Computed values

Task: estimate the PW91 result for CePtGa3 [I-4m2].
Answer: net magnetic moment μ 0.10 μB per atom

Task: estimate the DFT-LDA result for MgMnTe2 [P-4m2].
Answer: net magnetic moment μ 0.00 μB per atom

Experiment gives unstrained Fe0.5Ni0.5 (alloy, Fm-3m) a saturation moment per atom of 1.65 μB (magnetisation).
Q: What does DFT (PBE) give for NiFe [P4/nmm] (+2% biaxial strain in the (110) plane, other dimensions held)?
A: The net magnetic moment μ is 1.63 μB per atom.

Q: What does vdW-DF give for Zr2CrCN2 [P-3m1]?
A: The net magnetic moment μ is 0.39 μB per atom.

In the lab, FePt (L1_0, P4/mmm) shows a saturation moment per atom of 1.7 μB (approximate value, magnetometry).
Q: What does DFT (PBE) give for FePt [R-3m] (spins alternating (0001) planes)?
A: The net magnetic moment μ is 0.00 μB per atom.

Task: estimate the PBE+U result for V3O5F [Pc].
Answer: net magnetic moment μ 0.44 μB per atom

Q: What does PBE+D3(BJ) give for VPd2Te4Se2 [P3m1]?
A: The net magnetic moment μ is 0.18 μB per atom.

Task: estimate the TPSS result for FeCo2NiB2 [Fmm2] (-3% biaxial strain in the (100) plane).
Answer: net magnetic moment μ 0.72 μB per atom